Simulation summary

When Lu2YAl3O9 (space group Cmmm) is calculated with WC, the computed lowest direct band-gap energy E_dir is 3.550 eV. We ran RPBE on α-germanium telluride (+2.4% uniaxial strain along [0001]) (remark: without LO-TO splitting) and found that its highest phonon wavenumber at q = 0 (without LO–TO splitting) is 155 cm^-1. When unstrained GeTe (R3m) is measured, the highest zone-centre phonon is 123 cm⁻¹ (Raman). When V6CuNi (space group Pm-3) is calculated with DFT-PBE, the B0 is 189 GPa. When ordered Ge0.5Si0.5C (space group P-6m2) (+0.5% uniaxial strain along [0001]) is calculated with PBE+D3(BJ), the static k value is 15.5. When magnesiochromite (magnesium chromite) is calculated with DFT-PBEsol (remark: not the ground state), the maximum atom-resolved spin moment is 2.716 μ_B. Experiment gives it an ordered moment of 2.63 μB (for Cr, 4.2 K). We ran revPBE+D3 on wurtzite cadmium telluride and found that its E_f is -0.40 eV per atom. Experiment gives CdTe (F-43m) a formation enthalpy of -92 kJ/mol (298 K). When GeSi2N4 (space group Pm) is calculated with DFT-PBE, the wavenumber of the lowest-lying optical phonon at the Brillouin zone centre (negative if imaginary) is 135.0 cm^-1 and the mean clamped-ion dielectric constant is 4.551. We ran revTPSS on BaLa2Cu2O6 (space group I4/mmm) (remark: doubtful: it includes the strain energy of another functional's geometry) and found that its E_f is -2.24 eV per atom. When Ca3BaO (space group Pm-3m) is calculated with DFT-PBEsol, the wavenumber of the lowest-lying optical phonon at the Brillouin zone centre (negative if imaginary) is -174.9 cm^-1. When a nanosheet of PbSnO2 (+2% uniaxial strain in its plane, at right angles to a shortest lattice vector) is calculated with DFT-PBE, the a is 4.086 angstrom, the cell length b is 7.545 angstrom, the average distance from each atom to its closest neighbor is 2.232 angstrom, the thickness t measured between outermost atomic centres is 2.462 angstrom, the distance from tin to the closest atom in its first coordination shell is 2.189 angstrom and the longest Sn bond length in the first coordination shell is 2.284 angstrom. We ran DFT-PBEsol on a nanosheet of HgSbSeS2 and found that its electron affinity (EA) is 4.80 eV. When Pb3P2As4Br4 (space group P3m1) (on the lattice of Pb3P2As4I4) is calculated with DFT (LDA) (remark: doubtful), the electronic DOS in a window of about ±0.4 eV centered on the Fermi energy is 0.476 states/eV per atom. When CdMnTi2O6 (space group R-3) (R-3 order with 100% unlike pairs) is calculated with DFT-PBE, the maximum atom-resolved spin moment is 4.008 μ_B and the total-energy difference E − E(ordered R3) is 4.066 meV/atom. We ran DFT-PBEsol on Mo2CoPtSi2 (space group R-3m) and found that its E_f is 0.13 eV per atom. When cupric oxide (CuO) (space group Fm-3m) is calculated with DFT-PBE, the electronic DOS in a window of about ±0.4 eV centered on the Fermi energy is 0.765 states/eV per atom, the G_VRH is 34.95 GPa, the VRH Young's modulus is 98.42 GPa, the ν_VRH is 0.408, the longitudinal sound speed in the polycrystalline material is 5.710 km s⁻¹ and the speed of sound (shear waves, polycrystal) is 2.251 km s⁻¹. Experimentally, CuO (C2/c) has a shear modulus of 47 GPa (polycrystal, measured elastic data extrapolated to full density), a Young's modulus of 125 GPa (polycrystal, measured elastic data extrapolated to full density) and a Poisson's ratio of 0.31 (polycrystal, measured elastic data extrapolated to full density). We ran PET-OMat-S (machine-learned potential) on TaNbCN (space group P3m1) and found that its volume is 11.3 A^3/atom. We ran GFN1-xTB (tight binding) on 3R-tungsten diselenide (at 2 GPa) and found that its volume is 18.1 A^3/atom. Experiment gives WSe2 (P63/mmc) at ambient pressure a volume of 20.15 Å³/atom (diffraction). We ran RPBE+D3(BJ) on Sn3S2Se4 (space group R3) and found that its directional harmonic mean hole mass ⟨1/mh*⟩⁻¹ is 0.596 mₑ. We ran r²SCAN+rVV10 on MoW3S2Se6 (space group Pm) (remark: doubtful: it includes the strain energy of another functional's geometry) and found that its E_f is -0.72 eV per atom. When ScCrH2 (space group Pmmm) is calculated with PET-OMat-S (machine-learned potential), the B0 is 80 GPa. When scandium tantalate (ScTaO4) (space group Pnc2) (+1.6% uniaxial strain along [001]) is calculated with DFT-PBE, the volume is 12.0 A^3/atom. When BaCl2 (space group P-62m) (-1.5% uniaxial strain along [11-20], other dimensions held) is calculated with SevenNet-l3i5+D3(BJ) (machine-learned potential), the elastic strain energy is 1.156 meV/atom and the uniaxial normal stress (compression negative) is -0.864 GPa. When GST124 (GeSb2Te4) (space group I-4m2) is calculated with DFT-r2SCAN, the volume is 31.8 A^3/atom. When Li2Ag4ZnPb (space group R-3m) (-2.4% biaxial strain in the (0001) plane) is calculated with DFT-PBE (remark: doubtful), the out-of-plane strain normal to (0001) is 2.241 %. When InGa2AlP4 (space group Amm2) (-3% biaxial strain in the (100) plane) is calculated with MACE-MPA-0 (machine-learned potential), the volume is 21.5 A^3/atom. When Mn2Fe2PtNi5 (space group P4mm) (-0.5% uniaxial strain along [001]) is calculated with r²SCAN+rVV10, the volume is 11.9 A^3/atom. We ran DFT-PBEsol on Ba2ScTaO6 (space group Pmm2) (-2% biaxial strain in the (010) plane) (remark: doubtful) and found that its static k value is 60.6. We ran PBE+D3(BJ) on ordered MoSe1.5Te0.5 (space group P3m1) (-1.5% uniaxial strain along [11-20]) and found that its a is 3.326 angstrom, its length of lattice vector c is 13.00 angstrom, its ρ is 7.486 g cm⁻³, its average distance from each atom to its closest neighbor is 2.554 angstrom, its distance from tellurium to the closest atom in its first coordination shell is 2.697 angstrom and its longest Te bond length in the first coordination shell is 2.707 angstrom. We ran DFT-PBEsol on ordered Mg0.5Cd0.5S (space group R3m) (+1.5% biaxial strain in the (10-10) plane) and found that its wavenumber of the lowest-lying optical phonon at the Brillouin zone centre (negative if imaginary) is 59.40 cm^-1, its mean clamped-ion dielectric constant is 5.078 and its long-wavelength index of refraction (isotropic average) is 2.253. When fcc indium is calculated with DFT (LDA), the electronic DOS in a window of about ±0.2 eV centered on the Fermi energy is 0.411 states/eV per atom, the mean magnitude of the group velocity on the Fermi surface is 15.34 10⁵ m/s, the C11 is 46.96 GPa, the C12 is 49.44 GPa and the C44 is 9.90 GPa. We ran DFT-PBEsol on Pb2HfRuO6 (space group I4/m) and found that its ρ is 10.20 g cm⁻³, its average distance from each atom to its closest neighbor is 2.117 angstrom, its a is 5.644 angstrom, its length of lattice vector c is 8.071 angstrom and its mean distance d_avg of the 6 nearest atoms from the Ru site is 1.975 angstrom. When NaCl-type barium sulfide (+2% uniaxial strain along [110]) is calculated with AM05, the elastic strain energy is 2.313 meV/atom and the uniaxial normal stress (compression negative) is 1.150 GPa.